DFT results

| Compound | Symmetry | System | Method | Remark | Result | experiment |
|---|---|---|---|---|---|---|
| rock-salt TaC | Fm-3m | - | BLYP | - | volume per atom 11.6 Å³ per atom | volume 11.04 Å³/atom (diffraction) |
| tetragonal NbCo$_2$Al$_3$ | P4/mmm | - | r2SCAN meta-GGA | - | ΔE$_f$ -0.50 eV/atom | - |
| tetragonal mercuric tungstate | I4$_1$/a | - | revPBE0 | - | theoretical bandgap 4.24 eV | - |
| trigonal Co$_3$NiGa$_2$ | P-3m1 | - | r2SCAN meta-GGA | - | ΔE$_f$ -0.12 eV/atom | - |
| rhombohedral PbMgSSe | R-3m | - | SCAN+rVV10 | - | theoretical bandgap 0.70 eV | - |
| InGa5Te3Se3 | Cm | +1% biaxial strain in the (001) plane | rev-vdW-DF2 | - | harmonic mean of the directional hole effective masses 0.294 m0 | - |
| rhombohedral Mg$_2$AuCu$_3$ | R-3m | - | r2SCAN meta-GGA | - | crystal density 7.955 g/cm3; mean nearest-neighbor separation 2.632 Å; cell length a 4.929 Å; c-axis lattice parameter 12.98 Å; Au-site bond length averaged over the 6 nearest neighbours 2.590 Å | - |
| orthorhombic MgCd$_2$ZnO$_4$ | Pmm2 | - | HLE16 | - | theoretical bandgap 0.43 eV | - |
| Sc8Fe3RuPd4 | I4/mmm | - | TM | - | DOS near E$_F$ (about ±0.4 eV) 0.402 states/eV per atom | - |
| tetragonal V$_4$Pt$_3$Co | P4/mmm | - | SevenNet-0 (machine-learned potential) | without LO-TO splitting | highest phonon wavenumber at q = 0 (without LO–TO splitting) 233 cm^-1 | - |
| monoclinic VSi$_2$C$_3$ | Cm | - | GGA-PBEsol | - | DOS near E$_F$ (about ±0.4 eV) 0.417 states/eV per atom; spin polarisation near the Fermi level 33.93 %; largest single-site spin moment (m$_{max}$) 0.749 Bohr magnetons; configurational energy relative to the ordered Cmc21 structure containing 44% unlike pairs 12.69 meV per atom | - |
| orthorhombic Sr$_2$Ga$_2$Bi | Cmmm | - | HSE06 hybrid DFT | - | volume per atom 29.6 Å³ per atom | - |